DFT results

PET-OMAD-S+D3(BJ) (machine-learned potential) gives ordered BaZr0.5Ti0.5O3 in Fm-3m, No. 225 ((001) plane strained biaxially by +4.5%) a V/N of 14.2 Å3/atom.

PBEsol predicts that YTaO4 in P-4m2 has a V/N of 11.2 Å3/atom. In the lab, YTaO4 (P2/c) shows a volume of 12.21 Å³/atom (diffraction).

LDA predicts that SnSiGe2 in R3m (+0.8% biaxial strain in the (0001) plane) has a D(E) averaged from about 0.2 eV below to about 0.2 eV above E_F of 0.059 states/eV per atom, a strain energy of 1.287 meV atom⁻¹ and an avg. in-plane stress (+ = tension) of 1.174 GPa.

PBEsol gives PbCdS2 in P3m1 (on the lattice of PbCdSe2) an effective mass of electrons of 0.32 m0.

PET-OMat-S (machine-learned potential) gives HgMnAl4Se8 in F-43m (remark: not the ground state; without LO-TO splitting) a highest optical phonon frequency at Γ of 346 1/cm.

r2SCAN predicts that divanadium pentoxide in I4/mmm, No. 139 (at a pressure of 2.5 GPa) has a ΔV/V of -1.718 %.

GFN1-xTB (tight binding) gives AlB3N4 in Amm2, No. 38 (at a pressure of 1 GPa) (remark: doubtful: it relaxed to a cell whose proportions differ from the given one's by over 8%) a V/N of 11.1 Å3/atom.

r2SCAN predicts that ordered Ba0.75Sr0.25MoO4 in P1, No. 1 ((010) plane strained biaxially by +0.75%) has a cell parameter a of 5.606 Å, a b of 7.392 Å, a unit cell dimension c of 10.89 Å, a density of 4.820 g cm⁻³, a mean nearest-neighbour distance of 1.926 Å and a shortest Sr–X distance (X in the first shell) of 2.642 Å.

PBEsol gives rhombohedral KNbO3 in R3m an average ε_∞ of 5.182. In the lab, KNbO3 (Amm2) shows an electronic permittivity of 4.69.

r2SCAN predicts that ordered NaTa0.5Nb0.5O3 in R3, No. 146 ((0001) plane strained biaxially by +1.5%) has a strain energy of 4.525 meV atom⁻¹ and an avg. in-plane stress (+ = tension) of 3.876 GPa.

PBEsol predicts that the indium aluminum arsenide InAl2As3 in P3m1, No. 156 (+0.8% [0001] uniaxial strain) (remark: without LO-TO splitting) has a highest optical phonon frequency at Γ of 360 1/cm.

LDA predicts that ordered Hf0.75Ti0.25N in R-3m, No. 166 has a D(E) averaged from about 0.2 eV below to about 0.2 eV above E_F of 0.325 states/eV per atom.

optB86b-vdW gives a sheet of Mo2SSe3 (+1.6% biaxial strain in its plane) a direction-averaged hole mass m_h (harmonic mean) of 3.019 m0.

AM05 gives intermetallic Li2Au in I4/mcm, No. 140 a ΔE_f of -0.35 eV per atom.

B3LYP gives ScGaSi2O7 in C2, No. 5 a computed direct gap E_g,dir of 6.368 eV.

PBE gives ordered CdTe0.25S0.75 in P-43m, No. 215 (+2.4% [111] uniaxial strain) an effective mass of electrons of 0.09 m0.